First-principles data

DFT-r2SCAN predicts that Pt4PdSc5 [P4/mmm] has a colour CIELAB (L*) of 77, a colour CIELAB (a*) of -7, a colour CIELAB (b*) of 43 and a colour CIELAB (C*) of 44.
DFT-r2SCAN gives RbK3S2O8 [P-3m1] a theoretical least direct gap of 5.14 eV.
DFT-r2SCAN gives Ni15Mn2La2 [R-3m] a nearest neighbours (Ni–Ni) of 2.40 Å, a nearest neighbours (Mn–Mn) of 2.50 Å and a nearest neighbours (La–Ni) of 3.00 Å.
DFT-r2SCAN predicts that defect stannite zinc gallium selenide [I-42m] has a bulk modulus of 46 GPa. Experiment gives it a bulk modulus of 47 GPa (defect stannite, powder, 300 K, high-pressure X-ray diffraction).
DFT-r2SCAN gives Zn6PtCo [Fmmm] a mean Bader basin volume (Co) of 12.8 Å³, a mean Bader basin volume (Pt) of 19.8 Å³ and a mean Bader basin volume (Zn) of 12.8 Å³.
DFT-r2SCAN gives V3MoRh2 [Cmmm] a states at the Fermi level of 1.14 per eV per atom.
r2SCAN+rVV10 predicts that HgKCl3 [C2/m] has an electron density of states mass of 0.55 m_e, an effective density of conduction states at 300 K of 1e+19 per cm³, a distance to the next conduction band of 0.83 eV, a hole mass of 2.5 m_e, a hole density of states mass of 3.7 m_e and an effective density of valence states at 300 K of 1.8e+20 per cm³.
DFT-r2SCAN gives UHSe [P-6m2] a nearest neighbours (U–H) of 2.30 Å and a nearest neighbours (U–Se) of 3.04 Å.
r2SCAN+rVV10 gives YBiSe3 [P21/m] a shear modulus of 17.8 GPa, a Young's modulus of 45.5 GPa, a Poisson ratio of 0.28, a density of 5.94 g/cm³, a hydrostatic bulk modulus of 32.5 GPa and a universal anisotropy index of 0.91.
DFT-r2SCAN predicts that Cu5Ge2S7 [Cc] has a states at the Fermi level per eV per atom of its element (Cu 3d) of 0.55, a states at the Fermi level per eV per atom of its element (Ge 4s) of 0.005, a states at the Fermi level per eV per atom of its element (Ge 4p) of 0.046 and a states at the Fermi level per eV per atom of its element (S 3p) of 0.39.
DFT-r2SCAN gives BeCdSe2 [I-42d] a field gradient Vzz (Cd) of 5.23 ×10²¹ V/m², a field gradient's asymmetry (Cd) of 0.00, a field gradient Vzz (Be) of -0.041 ×10²¹ V/m², a field gradient's asymmetry (Be) of 0.00, a quadrupole coupling size (Be) of 0.053 MHz and a highest NQR line (Be) of 0.026 MHz.
r2SCAN+rVV10 predicts that NbPtTe5 [Cmcm] has a states at Fermi level with spin-orbit coupling of 0.22 per eV per atom.